With DFT-r2SCAN, we obtain for the Cs1 Cu1 F3 (100) surface (I4/mcm) (film thickness 6.5 Å) an average nearest-neighbor distance of 2.063 angstrom, a slab thickness between the outermost nuclei of 5.407 angstrom and a smallest interatomic separation of 1.808 angstrom.
Calculations on a Fe substitutional on Co in Co1 V1 (Pm-3m) (1/16 substitution) with DFT-PBEsol yield an average DOS within approximately ±0.4 eV of the Fermi level of 1.239 states/eV per atom, a spin polarisation in the vicinity of the Fermi level of 41.74 %, a net spin magnetisation per cell of 28.41 μB and a maximum spin magnetic moment on a single atom of 1.234 μB.
Calculations on NiPdIr4Si4 (C2/m) with WC yield an average DOS within approximately ±0.4 eV of the Fermi level of 0.442 states/eV per atom.
With HSE12s, we obtain for Ge1 Si1 Zr4 (P4/mcc) an average DOS within approximately ±0.4 eV of the Fermi level of 0.415 states/eV per atom.
Calculations on the Cu5 Rh1 (010) surface (C2/m) (film thickness 7.3 Å) with GAM yield an average DOS within approximately ±0.2 eV of the Fermi level of 0.476 states/eV per atom.
With PET-OMAD-S (machine-learned potential), we obtain for Ga2 In2 S3 Se3 (C2) (remark: without LO-TO splitting) an ω_max(Γ) of 317 cm-1.
With DFT-PBEsol, we obtain for the (110) surface of MgRuRhSi (F-43m) (10.5 Å film) a work function φ of 4.37 eV.
With PBEsol+DMFT, we obtain for CrAu5 (Cmmm) a largest persistent d-electron local moment in the paramagnet of 4.420 μB and a largest unscreened (instantaneous) d-shell local moment of 4.490 μB.
With DFT-r2SCAN, we obtain for a neutral vacancy on the Al sublattice in Al1 Nb1 O5 Sr1 (C2/c) (32-atom supercell) an average outward breathing displacement of the defect's nearest neighbours of 0.265 angstrom and a greatest distance moved by any host atom of 0.529 angstrom.
With DFT-r2SCAN, we obtain for a Pd substitutional on Ge (site 1 of 2) in Ge2 O8 Ti1 Zr1 (P2) (1/4 substitution) a ΔE_sub of 4.34 eV.
Calculations on the indium orthotantalate (001) surface (C2/m) (film thickness 13.2 Å) with DFT-PBEsol yield an electron affinity χ of 6.01 eV.
With DFT-r2SCAN, we obtain for the (100) surface of Ag2CdGeS4 (I-42m) (5.6 Å film) an ionization energy of 6.08 eV.
Calculations on As1 Ba1 Na3 Sb2 Sr2 (Amm2) with MS0 yield a harmonic mean of the directional hole effective masses of 0.314 m0 and an alloy formation enthalpy from the P-62m parent compounds Na3Ba3AsSb2 and Na3Sr3AsSb2 of 1.478 meV/atom.
Calculations on the Ba1 Sr4 Zn1 (110) surface (P4/mmm) (film thickness 8.5 Å) with DFT-PBEsol (remark: doubtful) yield an average DOS within approximately ±0.2 eV of the Fermi level of 1.266 states/eV per atom.
With B3PW91, we obtain for Ba2 Br1 F1 N2 Sr2 (P2/m) a calculated band gap E_g of 2.68 eV.
With r2SCAN+rVV10, we obtain for antimony selenide iodide (Pnma) (remark: doubtful: it includes the strain energy of another functional's geometry) a formation energy of -0.50 eV per atom. As measured, it has a formation enthalpy of -77.31 kJ/mol (powder, 298 K, electromotive force).
Calculations on the Mg1 Zn2 Zr1 (110) surface (Fm-3m) (film thickness 6.9 Å) with AM05 yield a work function φ of 3.69 eV.
Calculations on a sheet of HfZrS2Se2 (Cm) (1 layer) with r2SCAN+D3(BJ) (remark: doubtful) yield an electron effective mass m* of 0.45 m0.
Calculations on Zn substituting for Si in Co2FeSi (Fm-3m) (1 in 8) with DFT-HSE06 yield a ΔE_sub of 1.44 eV.
With DFT-HSE06, we obtain for a Sb substitutional on Nb (site 2 of 2) in Ca2 Nb3 O8 (C2/m) (1/6 substitution) (remark: doubtful: the average over energy may be far from the value at the Fermi level itself, and can even change the other way) an average DOS within approximately ±0.4 eV of the Fermi level of 0.067 states/eV per atom.
With r2SCAN+D4+SOC, we obtain for the Cu2 La3 Zn1 (110) surface (P4/mmm) (film thickness 7.7 Å) a work function φ of 2.95 eV.
With DFT-HSE06, we obtain for a Br substitutional on S (site 5 of 5) in Hg1 Pb2 S5 Sn2 (Cm) (1/15 substitution) a calculated maximum gap around the Fermi energy of 1.109 eV and a calculated HOMO-LUMO gap of 0.000 eV.
With r2SCAN+D3(BJ), we obtain for a Bi substitutional on Sn in Hf1 Mg4 O8 Sn1 (F-43m) (1/4 substitution) a net spin magnetisation per cell of 1 μB and a maximum spin magnetic moment on a single atom of 0.187 μB.
With DFT-PBEsol, we obtain for a neutral Ag-on-Mg antisite (next to 4 Ag, 7 Mg and 3 Rh) in Mg6RhAg2 (P-3m1) (36-atom cell) an average DOS within approximately ±0.4 eV of the Fermi level of 0.365 states/eV per atom.
Calculations on the Pt4 Si3 Sr2 (100) surface (I-4m2) (film thickness 6.2 Å) with HSEsol yield an average DOS within approximately ±0.2 eV of the Fermi level of 0.490 states/eV per atom.
With PET-OMat-S (machine-learned potential), we obtain for Pb5 S2 Se4 Sn1 (P2/m) a G_VRH of 23.68 GPa, a modulus of elasticity (Hill average) of 61.01 GPa, a highest zone-center phonon frequency of the computed cell of 184.3 cm-1, an alloy formation enthalpy from the P2/m parent compounds Pb5SnS6 and Pb5SnSe6 of 10.05 meV/atom, a ν (Hill average) of 0.288 and a polycrystalline longitudinal sound velocity of 3.281 km s⁻¹.
Calculations on a neutral Pt-on-Rh antisite in Ca3Pt2Rh2Ge4 (Immm) (33-atom cell) with DFT-HSE06 yield an average DOS within approximately ±0.4 eV of the Fermi level of 0.312 states/eV per atom.
With WC, we obtain for Ba2 Ge4 Pb1 Rh2 Sn1 (Amm2) a volume of 23.2 Å3/atom.
With PET-OMat-S (machine-learned potential), we obtain for Al2 Cu4 In2 S6 Se1 Te1 (P1) a speed of sound (shear waves, polycrystal) of 2.452 km s⁻¹ and a Debye temperature (elastic) of 293.4 K.
With DFT-PBEsol, we obtain for a (10-10) surface slab of Al3 Ni1 Ti2 (≈9-Å-thick layer with the outermost Al substituted by Pt, indices in the ordered crystal's lattice basis) an average nearest-neighbor distance of 2.539 angstrom, a distance between the outermost atomic planes of 7.344 angstrom and a first-neighbor distance from a substitutional site to the film's host atoms of 2.473 angstrom.
Calculations on the Ag1 In1 La4 (110) surface (P4/mmm) (film thickness 8.3 Å) with r2SCAN+D3(BJ)-ATM yield a work function φ of 3.10 eV.
Calculations on the Mg1 Pt1 Zr2 (110) surface (P4mm) (film thickness 9.4 Å) with r2SCAN+SOC (remark: doubtful: it includes the strain energy of another functional's geometry) yield a γ_surf of 1.54 J/m^2.